crystal & space group & system & method & remark & average volume per atom [A^3/atom] & experiment \\
\hline
tetragonal KTi2CP & P4mm & (110) plane strained biaxially by -2.25% & r2SCAN & - & 21 & - \\
cubic Ba2TiTaO6 & Fm-3m & - & PBE & - & 14 & - \\
cubic SnO2 (stannic oxide) & Fd-3m & - & MACE-MPA-0 (machine-learned potential) & - & 30 & SnO2 (P42/mnm): volume = 11.97 Å³/atom (diffraction) \\
orthorhombic ZrTiO4 (zirconium titanate) & Pmc21 & - & RPBE & - & 19 & - \\
orthorhombic PtNi3 & Pmmm & uniaxially strained by +0.8% along [010] & WC & - & 12 & - \\
trigonal Te2MoO9 & P-3m1 & - & PBE & - & 14 & - \\
cubic NiCu2 & Fm-3m & - & r2SCAN & - & 13 & - \\
tetragonal TiNb3Ru4 & P4/mmm & (001) plane strained biaxially by -2.4% & PBE & - & 16 & - \\
rock salt tin antimonide & Fm-3m & - & r2SCAN & - & 29 & volume = 28.79 Å³/atom (diffraction) \\
tetragonal Pb2ZrRuO6 & P4mm & - & RPBE & - & 14 & - \\
tetragonal CaLa2S4 (calcium lanthanum sulfide) & I-42d & - & SevenNet-0 (machine-learned potential) & - & 24 & - \\
cubic TaSi3Ge4 & P-43m & - & PET-OMat-S (machine-learned potential) & - & 23 & - \\
rhombohedral CaMgF2I2 & R-3m & - & PET-MAD-S 1.6+D3(BJ) (machine-learned potential) & - & 32 & - \\
tetragonal Sn2Pb2Se3Te & P4/mmm & - & LDA & - & 28 & - \\
trigonal Ag2Cu7Sn2In & P3m1 & - & PBE & - & 16 & - \\
hexagonal In2SbI & P63mc & (0001) plane strained biaxially by -1% & PET-OMat-S+D3(BJ) (machine-learned potential) & - & 39 & - \\
orthorhombic Ta2VSi6 & C222 & - & PBE & - & 14 & - \\
Re2FeCu & Pmm2 & - & PBE & - & 13 & - \\
H3TeCCl3 & P21/c & -2% uniaxial strain along [010] & rev-vdW-DF2 & - & 18 & unstrained H3TeCCl3 (P21/c): volume = 18.84 Å³/atom (diffraction) \\
monoclinic CuFeTa2O7 & C2 & - & MACE-MPA-0 (machine-learned potential) & - & 14 & - \\
tetragonal RhAl2 & P4/mmm & - & MACE-MPA-0 (machine-learned potential) & - & 17 & - \\
trigonal Al3AsSb2 & P3m1 & uniaxially strained by -1.5% along [11-20] & PBE & - & 28 & - \\
hexagonal YNb & P-6m2 & - & r2SCAN & - & 24 & - \\
Bi2FeAlO6 & R3 & +3% biaxial strain in the (0001) plane & r2SCAN & not the ground state & 12 & - \\